First-principles data

With r²SCANh, we obtain for Br4Cs3Fr3H2 in C2/m, monoclinic a theoretical direct gap E_g,dir of 3.772 eV.
With r2SCAN, we obtain for Ba2NbO6Ti in Fm-3m, cubic (at 4 GPa) a volume of 13.0 Å^3/atom.
Calculations on Ba4O10Si3 in I4/mmm, tetragonal with GW (G0W0@PBEsol) yield a theoretical direct gap E_g,dir of 4.118 eV.
Calculations on Hf2SSe2Te in P3m1 with SCAN+rVV10 yield a volume of 25.6 Å^3/atom.
With HSE12s, we obtain for AsGeNi6 in P4/mmm, tetragonal a density of states within about 0.2 eV of the Fermi energy of 0.351 states/eV per atom.
With PBEsol, we obtain for bismuth indate in R3c, rhombohedral a volume of 14.3 Å^3/atom. When BiInO3 (Pna21) is measured, the volume is 13.99 Å³/atom (diffraction).
Calculations on HNa2RbTe in P4/mmm, tetragonal with LMBJ yield an electron effective mass m* of 0.52 m_e.
Calculations on ordered CaSe0.25Te0.75 in Cmmm, orthorhombic with r2SCAN yield an E_f of -2.00 eV/atom.
With HSE06, we obtain for ordered Mg0.5Zn0.5Se in R-3m, rhombohedral (-1.2% biaxial strain in the (10-10) plane) a theoretical bandgap energy of 1.16 eV.
Calculations on Hf3Te2 in I4/mmm, tetragonal with r²SCAN+D3(BJ) yield a unit cell dimension a of 3.682 Å, a c-axis length of 18.21 Å, a crystallographic density D_x of 10.64 g/cm³, a mean nearest-neighbour distance of 2.937 Å, a distance from tellurium to the closest atom in its first coordination shell of 2.917 Å and a distance from tellurium to the furthest atom in its first coordination sphere of 3.018 Å. As measured, it has a = 3.684, c = 17.901 Å (cell quoted from ICSD entry 75936).
Calculations on GaIn3SSe3 in R3m, rhombohedral with HSE06+D3(BJ) yield a theoretical direct gap E_g,dir of 1.249 eV.
With HSE06, we obtain for BrCl2Cu2HgI in P1, triclinic (+0.8% biaxial strain in the (001) plane) a theoretical bandgap energy of 1.76 eV.